First-principles data

Q: What does LDA give for a 2D slab of rhombohedral Sb2SSe2 in R-3m (layer number N = 1)?
A: The energy of cleavage is 0.32 J m⁻².

Q: What does r2SCAN give for the (010) orthorhombic MnTlCl3 surface in Pnma (7.5 Å thick film)?
A: The CBM depth below vacuum is 3.06 eV.

Task: estimate the PET-OMat-S (machine-learned potential) result for triclinic CdMg3AsSe2I in P1.
Answer: V/N 30.2 Å³/atom

Q: What does rev-vdW-DF2 give for Sb incorporated on the Te sublattice (site 2 of 7) in monoclinic ordered WS0.25Te1.75 in Cm (1-in-14 replacement)?
A: The calculated widest gap in the density of states around EF is 0.542 eV and the calculated energy separation between the highest filled and lowest empty states is 0.000 eV.

Q: What does HSE06 give for the (100) surface of Cd2Hg3Te5 in Imm2 (9.2 Å film)?
A: The average nearest-neighbor distance is 2.780 Å, the film thickness t from the outermost nuclear positions is 7.457 Å and the minimum atomic pair distance r_min is 2.767 Å.

Task: estimate the HSE06 result for monoclinic ordered PtSe1.5Te0.5 in P2/m.
Answer: DOS near EF (about ±0.4 eV) 0.191 states/eV per atom

Q: What does PBEsol give for orthorhombic TaRb2CsS2Se2 in Fmm2?
A: The speed of sound (longitudinal, polycrystalline) is 2.455 km s⁻¹, the vt (polycrystal) is 1.279 km s⁻¹ and the elastic-constant Debye temperature TD is 130.7 K.

Q: What does PET-MAD-S 1.6 (machine-learned potential) give for rhombohedral SnZn3Ca4 in R-3m?
A: The ΔEf is -0.39 eV/atom.

Q: What does LDA (VWN) give for triclinic ordered Hf0.875Zr0.125N in P-1?
A: The DOS near EF (about ±0.4 eV) is 0.316 states/eV per atom.

Task: estimate the HISS result for Ag substituting for Zn in Y6RhZn in C2/m (1 in 4).
Answer: DOS near EF (about ±0.4 eV) 0.855 states/eV per atom

Q: What does PBEsol give for cubic FeRuBa2O6 in Fm-3m (remark: not the ground state)?
A: The maximum atom-resolved spin moment is 3.494 μ_B.

Task: estimate the r2SCAN+SOC result for the (110) L10 PtV surface (5.7 Å thick film).
Answer: calculated E_gap 0.00 eV

Task: estimate the r2SCAN result for orthorhombic SnIn3AuSb in Pmm2.
Answer: lattice constant a 4.704 Å and cell length b 4.781 Å

Task: estimate the HSE06 result for Bi incorporated on the Se sublattice in trigonal ordered GeS0.5Se0.5 in P3m1 (1-in-9 replacement) (remark: doubtful: it includes the strain energy of another functional's geometry).
Answer: substitution energy E_sub 1.43 eV

Q: What does r2SCAN give for Pd substituting for Au in AuAg2 in Fddd (1 in 8)?
A: The substitution energy E_sub is -0.07 eV.

Q: What does r2SCAN give for the (110) tetragonal ordered Ta0.25Nb0.75Ru surface in P4/mmm (6.4 Å thick film)?
A: The E_vac − EF is 4.61 eV.

Q: What does PBEsol give for tetragonal La2MgCa in P4/mmm?
A: The V/N is 33.6 Å³/atom.

Task: estimate the r2SCAN+D3(BJ) result for a neutral S vacancy (site 2 of 2) in trigonal ordered MoSSe0.5Te0.5 in P3m1 (24-atom simulation cell).
Answer: mean radial shift ⟨Δr⟩ of the defect's first neighbours (negative if inward) -0.016 Å and largest displacement magnitude among host-lattice atoms 0.054 Å

Task: estimate the SevenNet-l3i5 (machine-learned potential) result for a neutral Pd antisite on the Au site in rhombohedral Bi4AuPd2 in R-3m (28-atom supercell, referenced to the pure elements).
Answer: ΔEf -0.42 eV

Task: estimate the PET-OMat-S (machine-learned potential) result for a neutral As vacancy in orthorhombic RbAsO2 in Pbcm (32-atom supercell, referenced to the pure elements).
Answer: ΔEf 5.77 eV

Task: estimate the PBEsol result for the (110) cubic InCuPtMg surface in F-43m (9.0 Å thick film) (remark: doubtful).
Answer: DOS near EF (about ±0.2 eV) 0.298 states/eV per atom

Task: estimate the PET-OMat-S (machine-learned potential) result for Ti2MoFe in P4/mmm.
Answer: wavenumber of the lowest-lying optical phonon at the Brillouin zone centre (negative if imaginary) 139.5 cm^-1

Q: What does HISS+SOC give for the (110) tetragonal RhWV2 surface in P4/mmm (6.4 Å thick film) (remark: doubtful: it includes the strain energy of another functional's geometry)?
A: The surface energy γ is 2.85 J m⁻².

Task: estimate the rVV10 result for Al substituting for Sb in tetradymite-type Sb2SeTe2 in R-3m (7.14% Al).
Answer: calculated widest gap in the density of states around EF 0.229 eV and calculated energy separation between the highest filled and lowest empty states 0.229 eV
Experimentally, undoped Sb2SeTe2 (R-3m) has a band gap of 0.34 eV (296 K, optical transmission).